Calculated properties

MgCdGe2P3As [P1]; rVV10; computed band gap 0.98 eV
In4AlP5 [I-4]; DFT-r2SCAN; unit-cell edge length a 9.191 angstrom; unit cell dimension c 5.818 angstrom; mass density 4.332 g/cm3; mean nearest-neighbor separation 2.462 angstrom
RbH2I [Pmmn]; r²SCAN+D3(BJ) (remark: doubtful); harmonic average of the effective mass of holes over crystal directions 1.835 m0
MoPt2-type CrNi2 [Immm]; DFT-PBEsol; average volume per atom 10.5 Å^3/atom
SrLaCu2P2 [P-3m1]; rSCAN; enthalpy of formation -1.04 eV per atom
zircon-type YVO4; WC (remark: doubtful: it includes the strain energy of another functional's geometry); enthalpy of formation -3.19 eV per atom
Ni3Zn3Ga [R-3m]; PET-OMat-S (machine-learned potential); lowest optical phonon frequency at Γ (imaginary shown as negative) 79.44 cm^-1
famatinite InGa3As4; DFT-r2SCAN; average volume per atom 24.1 Å^3/atom
La3GeTe2 [P-3m1]; r²SCAN+SOC; average volume per atom 33.4 Å^3/atom
Na3PSe4 [Pmn21]; GW (G0W0@r²SCAN); computed direct gap Eg,dir 3.846 eV
Ag2CuAsTe4 [I-4], under biaxial strain of -1% in the (110) plane; HISS (remark: doubtful); computed direct gap Eg,dir 0.571 eV
Cd7S4Se3 [Imm2]; DFT-PBEsol; enthalpy of formation -0.61 eV per atom
Rb3Sc3Te4Se2 [C2/m]; DFT-r2SCAN; mass density 4.567 g/cm3; mean nearest-neighbor separation 3.007 angstrom; unit-cell edge length a 7.324 angstrom; b 12.72 angstrom; unit cell dimension c 8.646 angstrom; cell angle beta (conventional cell) 106.9 degrees
SnHfSi2O8 [P2/m]; DFT-PBEsol; CBM effective mass 0.50 m0
ZrTe2 [R-3m]; r²SCAN+D3(BJ) (remark: without LO-TO splitting); maximum zone-center phonon frequency (no LO-TO splitting) 215 cm^-1
fergusonite LaNbO4, (001) biaxial strain, ε∥ = +2.4%, ε⊥ = 0; PET-OMAD-S (machine-learned potential); energy difference ΔE with respect to the unstrained lattice 10.78 meV/atom; average in-plane stress (tensile positive) 4.166 GPa
rock-salt GaN [Fm-3m], +2% uniaxial strain along [001]; sX-LDA; computed direct gap Eg,dir 3.360 eV; vs expt.: unstrained GaN (wurtzite, P63mc): band gap 3.4 eV (optical)
Nb6PtSn [Pm-3]; DFT-r2SCAN; DOS within ~0.2 eV of EF 1.402 states/eV per atom
W3Zn2CdGe6 [Fmmm]; DFT-r2SCAN (remark: without LO-TO splitting); maximum zone-center phonon frequency (no LO-TO splitting) 235 cm^-1
InGa3SbAs3 [Pm]; SG4; max. Γ phonon freq. (computed cell) 256.6 cm^-1; energy relative to the composition-weighted average of InGa3Sb4 and InGa3As4 in their Pm forms 3.938 meV/atom
Mg2CdZnS4 [P-4m2]; DFT-PBEsol; lowest optical phonon frequency at Γ (imaginary shown as negative) 52.39 cm^-1; average ε∞ 5.065; long-wavelength index of refraction (isotropic average) 2.251; optical anisotropy Δn (ne − no) -0.022
Hf2ZrTiS4Se4 [C2/m]; rVV10; computed band gap 0.18 eV
SrAl2Te4 [Cccm]; AM05 (remark: doubtful); harmonic average of the effective mass of holes over crystal directions 0.536 m0
SiPtO4 [Cmmm]; DFT-HSE06; computed band gap 1.77 eV